Relaxed structures from a DFT study of Pd on Nb's site in LiNbO3 (R3c)

They can include metastable forms and reference structures, such as a clean host or a free molecule. Learned potentials proposed many of the starting structures, and made any amorphous part.

A periodic cell (Li16Nb15O48Pd, charge -3, atomic moments summing to 2 μB), relaxed in r2SCAN with forces of up to 0.30 eV/Å left:
80
Lattice="-5.1376 -8.8986 0 -10.2753 0 0 -5.1376 -2.9662 -9.2559" pbc="T T T"
Li -5.129 -2.954 -9.108
Nb -17.964 -10.367 -8.558
Nb -12.871 -10.373 -8.559
Nb -15.406 -5.956 -8.554
Nb -10.274 -5.93 -8.529
O -14.56 -10.546 -7.68
O -9.351 -10.462 -7.747
O -17.269 -8.819 -7.674
O -12.165 -8.825 -7.675
O -14.421 -7.334 -7.667
O -9.308 -7.311 -7.653
O -11.954 -6.086 -7.656
O -6.829 -6.121 -7.674
O -14.665 -4.471 -7.739
O -9.567 -4.403 -7.656
O -11.839 -2.852 -7.673
O -6.818 -2.858 -7.741
Li -10.31 -9.004 -6.893
Li -15.417 -8.901 -6.944
Li -12.898 -4.373 -6.894
Li -7.596 -4.433 -6.888
Pd -5.138 -2.97 -6.362
Nb -12.836 -7.406 -6.228
Nb -7.72 -7.411 -6.229
Nb -10.273 -2.978 -6.231
O -8.437 -5.908 -5.353
O -11.218 -4.351 -5.358
O -16.096 -10.323 -5.346
O -11.013 -10.176 -5.303
O -13.837 -8.782 -5.344
O -8.665 -8.79 -5.341
O -16.309 -7.595 -5.339
O -11.178 -7.542 -5.348
O -13.555 -5.901 -5.34
O -6.235 -4.454 -5.307
O -13.574 -3.171 -5.31
O -8.608 -3.111 -5.342
Li -10.273 -5.929 -4.555
Li -5.145 -5.909 -4.643
Li -12.86 -1.501 -4.647
Li -7.679 -1.49 -4.646
Nb -10.328 -9.006 -3.973
Nb -7.588 -4.439 -3.977
Nb -12.913 -4.347 -3.979
Nb -15.412 -8.897 -3.916
O -9.604 -7.366 -3.075
O -11.849 -5.788 -3.077
O -9.368 -4.637 -3.081
O -11.977 -9.053 -2.983
O -6.811 -9.067 -3.032
O -14.719 -7.368 -3.028
O -6.727 -5.843 -2.981
O -4.275 -4.626 -3.024
O -12.129 -2.901 -2.984
O -7.006 -2.887 -3.017
O -9.302 -1.368 -3.023
O -4.141 -1.392 -3.016
Li -12.8 -7.351 -2.299
Li -7.774 -7.406 -2.312
Li -10.247 -3.033 -2.312
Li -5.14 -2.968 -2.302
Nb -10.278 -5.933 -1.742
Nb -5.151 -5.938 -1.599
Nb -7.709 -1.472 -1.6
Nb -2.559 -1.486 -1.597
O -8.425 -8.846 -0.751
O -11.29 -7.278 -0.77
O -8.607 -6.135 -0.764
O -10.93 -4.384 -0.763
O -13.547 -8.853 -0.706
O -6.113 -7.309 -0.715
O -13.729 -6.085 -0.748
O -5.828 -4.391 -0.707
O -8.679 -2.867 -0.744
O -3.557 -2.853 -0.706
O -6.029 -1.658 -0.705
O -11.172 -1.64 -0.707
Li -10.298 -8.85 -0.021
Li -12.791 -4.458 -0.011
Li -7.736 -4.489 -0.011

A periodic cell (Li16Nb15O48Pd, charge -1), relaxed in r2SCAN with forces of up to 0.18 eV/Å left:
80
Lattice="-5.1376 -8.8986 0 -10.2753 0 0 -5.1376 -2.9662 -9.2559" pbc="T T T"
Li -5.172 -2.955 -9.191
Nb -17.974 -10.378 -8.554
Nb -12.859 -10.362 -8.557
Nb -15.418 -5.939 -8.551
Nb -10.28 -5.931 -8.537
O -14.542 -10.563 -7.68
O -17.297 -8.832 -7.673
O -12.166 -8.842 -7.674
O -14.424 -7.308 -7.675
O -9.306 -7.303 -7.656
O -11.963 -6.103 -7.665
O -6.827 -6.121 -7.691
O -9.588 -4.398 -7.657
O -11.859 -2.846 -7.678
O -9.372 -10.558 -7.631
O -14.752 -4.419 -7.607
O -6.729 -2.829 -7.641
Li -10.301 -8.96 -6.889
Li -15.42 -8.9 -6.939
Li -12.883 -4.407 -6.899
Li -7.65 -4.439 -6.906
Pd -5.15 -2.958 -6.391
Nb -12.854 -7.408 -6.231
Nb -7.716 -7.416 -6.233
Nb -10.281 -2.961 -6.232
O -16.113 -10.317 -5.361
O -13.846 -8.786 -5.359
O -16.309 -7.586 -5.352
O -11.181 -7.596 -5.358
O -8.39 -5.87 -5.369
O -11.281 -4.324 -5.368
O -10.955 -10.312 -5.34
O -8.683 -8.774 -5.341
O -13.547 -5.896 -5.342
O -6.149 -4.309 -5.332
O -13.757 -3.154 -5.326
O -8.625 -3.121 -5.334
Li -7.747 -10.391 -4.662
Li -5.145 -5.887 -4.664
Li -7.684 -1.497 -4.658
Li -10.281 -5.929 -4.595
Nb -10.309 -8.982 -3.964
Nb -12.91 -4.375 -3.97
Nb -7.624 -4.425 -3.968
Nb -15.42 -8.894 -3.917
O -9.629 -7.386 -3.058
O -11.874 -5.77 -3.056
O -9.356 -4.646 -3.065
O -11.987 -9.08 -3.038
O -6.822 -9.069 -3.035
O -14.727 -7.368 -3.025
O -6.713 -5.827 -3.039
O -4.256 -4.638 -3.011
O -12.154 -2.89 -3.036
O -7.035 -2.902 -3.003
O -9.307 -1.364 -3.028
O -4.153 -1.368 -3.006
Li -12.83 -7.378 -2.329
Li -7.754 -7.409 -2.327
Li -10.261 -3.002 -2.323
Li -5.146 -2.967 -2.302
Nb -10.29 -5.926 -1.692
Nb -5.16 -5.935 -1.605
Nb -7.717 -1.46 -1.603
Nb -2.564 -1.486 -1.603
O -8.392 -8.858 -0.704
O -13.558 -8.839 -0.707
O -11.3 -7.279 -0.748
O -6.144 -7.306 -0.724
O -13.77 -6.111 -0.696
O -8.622 -6.134 -0.734
O -10.945 -4.389 -0.738
O -5.841 -4.391 -0.722
O -3.566 -2.85 -0.721
O -8.707 -2.829 -0.707
O -11.17 -1.649 -0.708
O -6.045 -1.65 -0.711
Li -10.284 -8.871 -0.008
Li -12.829 -4.455 0.001
Li -7.738 -4.45 -0.013

A periodic cell (Li16Nb15O48Pd, charge +1, atomic moments summing to 1.7 μB), relaxed in r2SCAN with forces of up to 0.15 eV/Å left:
80
Lattice="-5.1376 -8.8986 0 -10.2753 0 0 -5.1376 -2.9662 -9.2559" pbc="T T T"
Li -12.851 -7.403 -9.253
Li -7.711 -7.42 -9.25
Li -10.264 -2.986 -9.245
Nb -10.272 -5.943 -8.565
Nb -17.987 -10.375 -8.54
Nb -12.827 -10.376 -8.543
Nb -15.395 -5.917 -8.547
O -14.515 -10.584 -7.671
O -12.162 -8.855 -7.66
O -17.293 -8.833 -7.668
O -14.419 -7.292 -7.665
O -9.265 -7.278 -7.663
O -11.951 -6.145 -7.691
O -6.789 -6.064 -7.654
O -9.635 -4.388 -7.674
O -9.42 -10.522 -7.645
O -14.698 -4.375 -7.64
O -6.7 -2.865 -7.608
O -11.904 -2.839 -7.628
Li -12.822 -4.504 -6.978
Li -7.777 -4.436 -6.993
Li -15.399 -8.899 -6.93
Li -10.28 -8.885 -6.899
Pd -5.112 -2.919 -6.392
Nb -12.853 -7.405 -6.235
Nb -7.674 -7.403 -6.24
Nb -10.277 -2.951 -6.24
O -16.084 -10.313 -5.363
O -10.965 -10.281 -5.387
O -13.831 -8.774 -5.357
O -11.177 -7.581 -5.354
O -13.52 -5.835 -5.38
O -8.316 -5.812 -5.379
O -11.33 -4.301 -5.364
O -8.6 -3.173 -5.363
O -8.678 -8.719 -5.339
O -16.287 -7.59 -5.347
O -5.937 -4.264 -5.276
O -13.789 -2.974 -5.329
Li -7.674 -1.518 -4.656
Li -7.672 -10.286 -4.611
Li -15.354 -5.97 -4.61
Li -10.263 -5.944 -4.643
Nb -10.3 -8.949 -3.967
Nb -15.392 -8.902 -3.913
Nb -12.823 -4.5 -3.9
Nb -7.778 -4.449 -3.886
O -11.968 -9.099 -3.051
O -6.736 -5.81 -3.055
O -4.272 -4.631 -3.087
O -12.163 -2.937 -3.055
O -4.126 -1.394 -3.082
O -6.802 -9.095 -3.044
O -14.72 -7.358 -3.038
O -9.627 -7.386 -3.028
O -11.883 -5.841 -2.999
O -9.432 -4.629 -3.026
O -7.024 -2.926 -3.047
O -9.284 -1.382 -3.044
Li -12.859 -7.451 -2.291
Li -7.724 -7.447 -2.332
Li -10.29 -2.962 -2.283
Li -5.14 -2.971 -2.34
Nb -10.277 -5.98 -1.577
Nb -5.16 -5.937 -1.619
Nb -7.703 -1.467 -1.61
Nb -2.575 -1.493 -1.619
O -8.378 -8.869 -0.706
O -13.538 -8.844 -0.719
O -11.286 -7.326 -0.695
O -6.147 -7.305 -0.732
O -13.775 -6.119 -0.703
O -8.602 -6.13 -0.701
O -10.951 -4.434 -0.695
O -5.833 -4.401 -0.739
O -3.571 -2.861 -0.744
O -8.707 -2.836 -0.72
O -11.176 -1.687 -0.734
O -6.035 -1.661 -0.73
Li -10.284 -0.012 -0.016

A periodic cell (Li16Nb15O48Pd, charge +3, atomic moments summing to 1.7 μB), relaxed in r2SCAN with forces of up to 0.19 eV/Å left:
80
Lattice="-5.1376 -8.8986 0 -10.2753 0 0 -5.1376 -2.9662 -9.2559" pbc="T T T"
Li -7.759 -7.412 -9.213
Li -12.817 -7.345 -9.219
Li -10.182 -3.065 -9.232
Nb -17.707 -10.377 -8.721
Nb -15.436 -5.932 -8.55
Nb -10.277 -5.948 -8.555
Nb -12.864 -10.364 -8.527
O -14.528 -10.553 -7.66
O -14.411 -7.283 -7.664
O -9.266 -7.284 -7.654
O -11.958 -6.156 -7.675
O -6.82 -6.112 -7.669
O -9.634 -4.405 -7.664
O -6.828 -2.962 -7.684
O -11.803 -2.883 -7.707
O -17.299 -8.87 -7.644
O -12.112 -8.914 -7.571
O -14.799 -4.357 -7.643
O -9.094 -10.642 -7.122
Li -7.823 -4.514 -6.983
Li -12.85 -4.442 -7.02
Li -15.393 -8.892 -6.885
Li -10.254 -8.747 -6.841
Pd -5.322 -3.015 -6.439
Nb -12.874 -7.391 -6.235
Nb -7.681 -7.426 -6.236
Nb -10.306 -2.963 -6.228
O -13.75 -2.475 -5.977
O -13.516 -5.785 -5.376
O -8.315 -5.828 -5.359
O -8.623 -3.191 -5.353
O -11.141 -10.479 -5.326
O -16.092 -10.32 -5.349
O -13.858 -8.742 -5.347
O -8.755 -8.69 -5.314
O -16.302 -7.602 -5.347
O -11.193 -7.635 -5.329
O -6.065 -4.376 -5.33
O -11.352 -4.302 -5.331
Li -10.219 -5.944 -4.766
Li -7.685 -10.247 -4.552
Li -15.36 -5.977 -4.605
Li -7.835 -1.497 -4.609
Nb -15.42 -8.891 -3.911
Nb -10.265 -8.824 -3.862
Nb -7.742 -4.438 -3.898
Nb -12.774 -4.6 -3.832
O -6.828 -9.098 -3.051
O -4.257 -4.633 -3.097
O -12.238 -2.92 -3.13
O -7.024 -2.902 -3.065
O -4.18 -1.375 -3.084
O -11.955 -9.081 -3.032
O -14.745 -7.347 -3.025
O -9.561 -7.33 -2.988
O -6.74 -5.786 -3.022
O -9.451 -4.611 -3.024
O -9.282 -1.344 -3.025
O -11.875 -5.909 -2.912
Li -12.906 -7.501 -2.382
Li -10.329 -2.876 -2.354
Li -7.659 -7.46 -2.321
Li -5.139 -2.992 -2.337
Nb -5.149 -5.941 -1.588
Nb -10.166 -5.835 -1.595
Nb -7.698 -1.484 -1.6
Nb -2.611 -1.509 -1.629
O -11.19 -1.744 -0.785
O -13.526 -8.836 -0.676
O -8.358 -8.85 -0.729
O -11.138 -7.347 -0.713
O -6.108 -7.305 -0.686
O -8.55 -6.067 -0.669
O -10.996 -4.441 -0.671
O -5.827 -4.401 -0.734
O -3.587 -2.868 -0.744
O -8.716 -2.831 -0.708
O -6.037 -1.675 -0.728
O -13.773 -6.171 -0.621
Li -10.31 -0.09 -0.253

A periodic cell (Li16Nb15O48Pd, charge -2, atomic moments summing to 1 μB), relaxed in r2SCAN with forces of up to 0.26 eV/Å left:
80
Lattice="-5.1376 -8.8986 0 -10.2753 0 0 -5.1376 -2.9662 -9.2559" pbc="T T T"
Li -5.116 -2.939 -9.138
Nb -17.949 -10.351 -8.571
Nb -12.85 -10.369 -8.548
Nb -15.41 -5.935 -8.545
Nb -10.272 -5.93 -8.533
O -9.345 -10.442 -7.772
O -14.535 -10.555 -7.675
O -17.259 -8.808 -7.683
O -12.164 -8.828 -7.677
O -14.418 -7.308 -7.668
O -9.298 -7.304 -7.66
O -11.952 -6.093 -7.656
O -6.821 -6.111 -7.683
O -9.57 -4.399 -7.656
O -11.842 -2.843 -7.674
O -14.728 -4.417 -7.638
O -6.736 -2.817 -7.634
Li -10.298 -8.987 -6.904
Li -15.41 -8.899 -6.944
Li -12.896 -4.371 -6.894
Li -7.613 -4.432 -6.882
Pd -5.129 -2.96 -6.378
Nb -12.843 -7.406 -6.227
Nb -7.718 -7.416 -6.231
Nb -10.279 -2.974 -6.235
O -16.104 -10.323 -5.354
O -13.835 -8.789 -5.355
O -11.177 -7.584 -5.356
O -8.441 -5.916 -5.353
O -11.267 -4.333 -5.364
O -10.947 -10.284 -5.332
O -8.668 -8.794 -5.347
O -16.309 -7.597 -5.344
O -13.553 -5.901 -5.339
O -6.237 -4.461 -5.31
O -13.706 -3.16 -5.323
O -8.624 -3.126 -5.332
Li -7.665 -1.51 -4.672
Li -2.595 -1.503 -4.665
Li -10.292 -5.933 -4.572
Li -5.149 -5.919 -4.644
Nb -10.303 -8.998 -3.971
Nb -12.916 -4.367 -3.971
Nb -7.589 -4.45 -3.977
Nb -15.412 -8.901 -3.92
O -9.618 -7.392 -3.065
O -11.873 -5.775 -3.07
O -9.381 -4.662 -3.073
O -11.977 -9.078 -3.033
O -6.812 -9.072 -3.03
O -14.724 -7.37 -3.034
O -6.728 -5.847 -2.978
O -4.271 -4.628 -3.025
O -12.141 -2.896 -3.016
O -7.018 -2.906 -3.009
O -9.301 -1.371 -3.026
O -4.141 -1.376 -3.004
Li -12.805 -7.369 -2.32
Li -7.766 -7.414 -2.308
Li -10.249 -3.028 -2.322
Li -5.141 -2.969 -2.295
Nb -10.27 -5.913 -1.716
Nb -5.147 -5.941 -1.599
Nb -7.705 -1.469 -1.61
Nb -2.55 -1.487 -1.598
O -11.281 -7.282 -0.783
O -13.722 -6.082 -0.763
O -8.388 -8.853 -0.71
O -13.532 -8.848 -0.719
O -6.116 -7.31 -0.707
O -8.61 -6.137 -0.738
O -10.933 -4.378 -0.742
O -5.824 -4.392 -0.71
O -8.693 -2.838 -0.71
O -3.552 -2.849 -0.715
O -6.029 -1.657 -0.712
O -11.161 -1.634 -0.7
Li -10.286 -8.858 -0.018
Li -12.805 -4.454 -0.012
Li -7.73 -4.47 -0.013

A periodic cell (Li16Nb15O48Pd, atomic moments summing to 0.9 μB), relaxed in r2SCAN with forces of up to 0.23 eV/Å left:
80
Lattice="-5.1376 -8.8986 0 -10.2753 0 0 -5.1376 -2.9662 -9.2559" pbc="T T T"
Li -10.275 -11.852 -9.22
Li -7.711 -7.419 -9.248
Nb -17.982 -10.372 -8.553
Nb -12.851 -10.379 -8.547
Nb -15.424 -5.93 -8.542
Nb -10.277 -5.933 -8.546
O -14.534 -10.575 -7.675
O -12.172 -8.86 -7.652
O -17.301 -8.835 -7.669
O -14.429 -7.299 -7.67
O -9.297 -7.299 -7.664
O -11.963 -6.125 -7.672
O -6.828 -6.115 -7.684
O -9.605 -4.398 -7.653
O -11.882 -2.846 -7.663
O -9.39 -10.553 -7.634
O -14.751 -4.4 -7.604
O -6.714 -2.85 -7.61
Li -15.423 -8.899 -6.927
Li -10.289 -8.941 -6.902
Li -12.863 -4.457 -6.936
Li -7.67 -4.459 -6.907
Pd -5.151 -2.945 -6.368
Nb -12.861 -7.411 -6.235
Nb -7.715 -7.415 -6.233
Nb -10.289 -2.957 -6.235
O -16.112 -10.312 -5.365
O -13.851 -8.778 -5.356
O -8.704 -8.77 -5.351
O -11.189 -7.601 -5.351
O -13.544 -5.865 -5.358
O -8.39 -5.869 -5.367
O -11.33 -4.308 -5.369
O -10.987 -10.343 -5.347
O -16.314 -7.587 -5.349
O -6.139 -4.306 -5.325
O -13.817 -3.088 -5.323
O -8.645 -3.137 -5.323
Li -7.729 -10.358 -4.663
Li -5.15 -5.893 -4.676
Li -10.268 -5.919 -4.61
Li -7.715 -1.502 -4.645
Nb -10.305 -8.944 -3.952
Nb -7.641 -4.431 -3.954
Nb -15.419 -8.89 -3.916
Nb -12.869 -4.463 -3.913
O -9.373 -4.671 -3.055
O -12.168 -2.915 -3.05
O -4.155 -1.393 -3.056
O -11.98 -9.09 -3.047
O -6.827 -9.083 -3.041
O -14.729 -7.365 -3.024
O -9.622 -7.403 -3.033
O -11.874 -5.812 -3.036
O -6.72 -5.832 -3.038
O -4.261 -4.629 -3.031
O -7.047 -2.912 -2.999
O -9.306 -1.364 -3.032
Li -12.839 -7.414 -2.304
Li -7.732 -7.427 -2.333
Li -10.258 -2.995 -2.338
Li -5.154 -2.969 -2.299
Nb -10.264 -5.922 -1.63
Nb -5.169 -5.94 -1.605
Nb -7.718 -1.468 -1.602
Nb -2.57 -1.492 -1.612
O -8.389 -8.86 -0.709
O -13.551 -8.835 -0.714
O -11.291 -7.284 -0.733
O -6.143 -7.31 -0.71
O -13.774 -6.112 -0.699
O -8.607 -6.127 -0.706
O -10.957 -4.397 -0.726
O -5.842 -4.397 -0.726
O -3.575 -2.851 -0.733
O -8.722 -2.826 -0.705
O -11.183 -1.657 -0.708
O -6.047 -1.656 -0.716
Li -10.284 -8.89 -0.007
Li -7.725 -4.431 -0.002

A periodic cell (Li16Nb15O48Pd, charge +2, atomic moments summing to 2.5 μB), relaxed in r2SCAN with forces of up to 0.17 eV/Å left:
80
Lattice="-5.1376 -8.8986 0 -10.2753 0 0 -5.1376 -2.9662 -9.2559" pbc="T T T"
Li -12.832 -7.383 -9.252
Li -10.261 -2.987 -9.252
Li -7.732 -7.416 -9.246
Nb -10.27 -5.93 -8.577
Nb -17.99 -10.38 -8.543
Nb -12.839 -10.386 -8.546
Nb -15.405 -5.92 -8.545
O -14.523 -10.582 -7.668
O -17.309 -8.835 -7.664
O -14.406 -7.287 -7.667
O -9.247 -7.259 -7.678
O -11.936 -6.171 -7.685
O -9.643 -4.382 -7.676
O -9.435 -10.545 -7.638
O -12.133 -8.897 -7.625
O -6.78 -6.07 -7.631
O -14.687 -4.368 -7.624
O -6.714 -2.898 -7.623
O -11.911 -2.842 -7.632
Li -10.234 -8.828 -6.991
Li -12.791 -4.523 -6.986
Li -7.786 -4.457 -6.972
Li -15.411 -8.897 -6.926
Pd -5.138 -2.97 -6.429
Nb -12.854 -7.428 -6.24
Nb -7.689 -7.414 -6.24
Nb -10.285 -2.945 -6.242
O -16.094 -10.315 -5.359
O -13.848 -8.778 -5.36
O -8.734 -8.752 -5.369
O -11.161 -7.662 -5.351
O -16.306 -7.6 -5.35
O -13.487 -5.862 -5.368
O -8.338 -5.831 -5.36
O -11.339 -4.302 -5.363
O -8.614 -3.188 -5.362
O -11.039 -10.462 -5.327
O -5.982 -4.336 -5.335
O -13.815 -3.013 -5.324
Li -10.27 -5.925 -4.661
Li -7.692 -10.296 -4.621
Li -15.345 -5.978 -4.626
Li -7.787 -1.513 -4.619
Nb -15.41 -8.895 -3.911
Nb -10.237 -8.833 -3.89
Nb -12.805 -4.505 -3.891
Nb -7.78 -4.452 -3.886
O -11.932 -9.086 -3.065
O -6.728 -5.798 -3.059
O -4.263 -4.625 -3.104
O -12.166 -2.926 -3.055
O -7.006 -2.901 -3.103
O -4.146 -1.383 -3.098
O -6.819 -9.084 -3.047
O -14.727 -7.356 -3.038
O -9.566 -7.335 -2.988
O -11.844 -5.843 -2.991
O -9.421 -4.623 -2.995
O -9.28 -1.367 -3.044
Li -12.858 -7.441 -2.297
Li -7.673 -7.424 -2.306
Li -5.136 -2.97 -2.349
Li -10.279 -2.939 -2.302
Nb -5.153 -5.926 -1.623
Nb -7.697 -1.466 -1.622
Nb -2.564 -1.494 -1.621
Nb -10.279 -5.929 -1.526
O -5.827 -4.387 -0.753
O -3.565 -2.852 -0.751
O -8.371 -8.857 -0.713
O -13.519 -8.832 -0.734
O -11.271 -7.304 -0.682
O -6.143 -7.287 -0.728
O -13.768 -6.119 -0.701
O -8.6 -6.102 -0.666
O -10.972 -4.389 -0.678
O -8.702 -2.821 -0.719
O -11.173 -1.666 -0.718
O -6.031 -1.66 -0.741
Li -15.406 -8.886 -0.054

A periodic cell (Li16Nb15O48Pd, charge -4, atomic moments summing to 1 μB), relaxed in r2SCAN with forces of up to 0.33 eV/Å left:
80
Lattice="-5.1376 -8.8986 0 -10.2753 0 0 -5.1376 -2.9662 -9.2559" pbc="T T T"
Li -5.117 -2.987 -9.057
Nb -17.974 -10.363 -8.568
Nb -15.402 -5.971 -8.57
Nb -12.856 -10.373 -8.547
Nb -10.278 -5.927 -8.524
O -9.352 -10.409 -7.778
O -14.632 -4.482 -7.814
O -14.549 -10.545 -7.669
O -17.262 -8.816 -7.669
O -12.161 -8.815 -7.667
O -14.419 -7.344 -7.664
O -9.317 -7.311 -7.651
O -11.958 -6.077 -7.651
O -6.84 -6.114 -7.661
O -11.828 -2.855 -7.659
O -6.796 -2.847 -7.721
O -9.559 -4.408 -7.647
Li -10.316 -9.021 -6.881
Li -15.415 -8.902 -6.947
Li -12.941 -4.354 -6.904
Li -7.57 -4.433 -6.886
Pd -5.134 -2.982 -6.337
Nb -12.837 -7.399 -6.222
Nb -7.717 -7.4 -6.242
Nb -10.289 -2.979 -6.234
O -16.098 -10.324 -5.337
O -11.065 -10.103 -5.305
O -13.839 -8.776 -5.337
O -8.675 -8.782 -5.34
O -16.311 -7.599 -5.33
O -11.183 -7.497 -5.339
O -13.573 -5.897 -5.339
O -8.456 -5.918 -5.343
O -6.26 -4.524 -5.308
O -11.218 -4.353 -5.346
O -13.577 -3.177 -5.307
O -8.61 -3.111 -5.345
Li -12.838 -10.385 -4.652
Li -5.153 -5.918 -4.63
Li -2.603 -1.497 -4.65
Li -10.273 -5.924 -4.538
Nb -10.333 -9.004 -3.989
Nb -7.586 -4.44 -3.995
Nb -12.917 -4.345 -3.974
Nb -15.419 -8.892 -3.912
O -9.595 -7.344 -3.067
O -11.859 -5.789 -3.075
O -9.38 -4.631 -3.077
O -6.814 -9.056 -3.022
O -11.966 -9.024 -2.952
O -14.718 -7.368 -3.025
O -6.725 -5.837 -2.957
O -4.282 -4.621 -3.019
O -12.127 -2.897 -2.983
O -6.995 -2.87 -3.024
O -9.3 -1.363 -3.028
O -4.133 -1.398 -3.023
Li -7.786 -7.396 -2.297
Li -12.797 -7.347 -2.29
Li -10.246 -3.042 -2.302
Li -5.137 -2.962 -2.307
Nb -10.264 -5.934 -1.754
Nb -5.159 -5.936 -1.595
Nb -7.696 -1.476 -1.614
Nb -2.571 -1.486 -1.597
O -11.285 -7.266 -0.766
O -13.72 -6.069 -0.771
O -8.6 -6.134 -0.754
O -10.934 -4.372 -0.775
O -8.665 -2.871 -0.761
O -13.539 -8.856 -0.704
O -8.431 -8.849 -0.738
O -6.108 -7.316 -0.708
O -5.833 -4.39 -0.695
O -3.56 -2.859 -0.702
O -6.018 -1.658 -0.699
O -11.183 -1.636 -0.714
Li -10.307 -8.836 -0.015
Li -12.782 -4.463 -0.016
Li -7.741 -4.491 -0.009

A periodic cell (Li16Nb15O48Pd, charge +5, atomic moments summing to 1.7 μB), relaxed in r2SCAN with forces of up to 0.40 eV/Å left:
80
Lattice="-5.1376 -8.8986 0 -10.2753 0 0 -5.1376 -2.9662 -9.2559" pbc="T T T"
Li -12.674 -7.479 -9.205
Li -10.275 -2.983 -9.199
Nb -15.092 -5.942 -8.862
Nb -12.873 -10.365 -8.564
Nb -10.257 -5.912 -8.59
Nb -18.021 -10.355 -8.526
O -14.501 -4.305 -7.981
O -6.74 -3.048 -7.925
O -9.494 -10.497 -7.658
O -11.879 -6.243 -7.651
O -9.727 -4.349 -7.665
O -14.526 -10.576 -7.628
O -12.15 -8.941 -7.568
O -17.352 -8.79 -7.625
O -14.405 -7.254 -7.633
O -9.117 -7.158 -7.628
O -11.951 -2.8 -7.584
Li -10.274 -8.754 -7.061
O -6.366 -5.649 -7.053
Li -12.705 -4.566 -7.047
Li -7.983 -4.293 -6.96
Li -15.426 -8.864 -6.942
Pd -5.172 -3.152 -6.797
Nb -12.885 -7.442 -6.209
Nb -10.342 -2.897 -6.228
Nb -7.74 -7.498 -6.127
O -6.025 -4.81 -6.06
O -13.506 -5.819 -5.378
O -11.415 -4.26 -5.353
O -8.612 -3.228 -5.383
O -16.125 -10.304 -5.307
O -13.848 -8.798 -5.335
O -8.732 -8.83 -5.265
O -11.153 -7.714 -5.337
O -16.315 -7.61 -5.311
O -8.393 -5.875 -5.316
Li -10.343 -5.917 -5.078
O -4.118 -2.68 -5.106
O -5.276 -2.079 -5.049
Li -7.9 -1.56 -4.575
Li -15.35 -6.026 -4.529
Li -7.629 -10.304 -4.433
Nb -15.412 -8.879 -3.884
Nb -10.171 -8.707 -3.798
Nb -12.779 -4.591 -3.828
Nb -7.922 -4.481 -3.828
O -7.014 -2.913 -3.197
O -11.935 -9.086 -3.113
O -6.736 -5.76 -3.092
O -4.283 -4.638 -3.14
O -12.28 -2.914 -3.108
O -6.787 -9.095 -2.981
O -14.721 -7.339 -3.035
O -9.265 -1.368 -3.03
O -9.521 -7.262 -2.898
O -11.861 -5.883 -2.899
O -9.499 -4.546 -2.885
O -4.158 -1.256 -2.929
Li -10.412 -2.838 -2.526
Li -5.144 -2.991 -2.395
Li -7.609 -7.404 -2.286
Li -12.912 -7.428 -2.249
Nb -7.597 -1.385 -1.724
Nb -5.166 -5.906 -1.639
Nb -2.607 -1.485 -1.571
Nb -10.305 -5.921 -1.453
O -13.468 -8.839 -0.778
O -6.196 -7.242 -0.778
O -8.522 -2.956 -0.782
O -11.129 -1.78 -0.798
O -8.405 -8.857 -0.678
O -13.783 -6.148 -0.7
O -5.779 -4.369 -0.735
O -3.523 -2.879 -0.688
O -6.013 -1.666 -0.749
O -11.267 -7.3 -0.618
O -8.618 -6.064 -0.613
O -11.048 -4.41 -0.52
Li -15.456 -8.903 -0.336
Li -2.686 -4.527 -0.029

A periodic cell (Li16Nb15O48Pd, charge +4, atomic moments summing to 0.9 μB), relaxed in r2SCAN with forces of up to 0.62 eV/Å left:
80
Lattice="-5.1376 -8.8986 0 -10.2753 0 0 -5.1376 -2.9662 -9.2559" pbc="T T T"
Li -12.707 -7.457 -9.211
Li -10.279 -2.97 -9.207
Nb -15.165 -5.949 -8.767
Nb -12.862 -10.368 -8.562
Nb -10.251 -5.909 -8.587
Nb -18.033 -10.35 -8.516
O -14.507 -4.306 -7.961
O -6.734 -3 -7.882
O -9.697 -4.355 -7.661
O -14.525 -10.57 -7.635
O -9.471 -10.502 -7.646
O -12.137 -8.924 -7.591
O -17.34 -8.786 -7.636
O -14.381 -7.288 -7.641
O -9.125 -7.174 -7.644
O -11.872 -6.225 -7.645
O -11.932 -2.799 -7.6
O -6.43 -5.648 -7.121
Li -12.711 -4.555 -7.053
Li -10.255 -8.773 -7.043
Li -15.428 -8.873 -6.944
Li -7.917 -4.319 -6.949
Pd -5.172 -3.165 -6.743
Nb -12.88 -7.452 -6.218
Nb -7.711 -7.449 -6.157
Nb -10.327 -2.899 -6.235
O -6.038 -4.813 -6.034
O -13.485 -5.831 -5.377
O -11.413 -4.253 -5.361
O -8.61 -3.215 -5.375
O -16.117 -10.305 -5.317
O -13.837 -8.805 -5.331
O -8.705 -8.784 -5.271
O -11.15 -7.731 -5.347
O -16.302 -7.617 -5.32
O -8.424 -5.879 -5.307
Li -10.363 -5.927 -5.056
O -4.049 -2.716 -5.142
O -5.235 -2.094 -5.035
Li -15.362 -5.992 -4.594
Li -7.881 -1.56 -4.553
Li -7.648 -10.312 -4.475
Nb -15.416 -8.875 -3.887
Nb -10.171 -8.739 -3.82
Nb -12.796 -4.57 -3.841
Nb -7.913 -4.481 -3.847
O -7.038 -2.928 -3.154
O -11.928 -9.119 -3.114
O -6.741 -5.768 -3.095
O -4.291 -4.64 -3.135
O -12.265 -2.911 -3.102
O -6.792 -9.092 -2.99
O -14.719 -7.335 -3.046
O -9.275 -1.365 -3.023
O -9.549 -7.281 -2.911
O -11.872 -5.86 -2.911
O -9.49 -4.554 -2.895
O -4.148 -1.265 -2.93
Li -10.4 -2.845 -2.474
Li -5.152 -2.981 -2.426
Li -12.899 -7.434 -2.258
Li -7.631 -7.405 -2.285
Nb -7.622 -1.406 -1.7
Nb -5.168 -5.904 -1.644
Nb -2.6 -1.481 -1.569
Nb -10.308 -5.917 -1.463
O -13.473 -8.833 -0.776
O -6.191 -7.251 -0.784
O -11.144 -1.764 -0.776
O -8.406 -8.849 -0.689
O -13.786 -6.146 -0.708
O -5.79 -4.374 -0.735
O -8.58 -2.915 -0.731
O -3.529 -2.878 -0.698
O -6.021 -1.661 -0.738
O -11.273 -7.296 -0.639
O -8.62 -6.068 -0.629
O -11.055 -4.409 -0.529
Li -15.452 -8.91 -0.274
Li -2.69 -4.528 -0.04
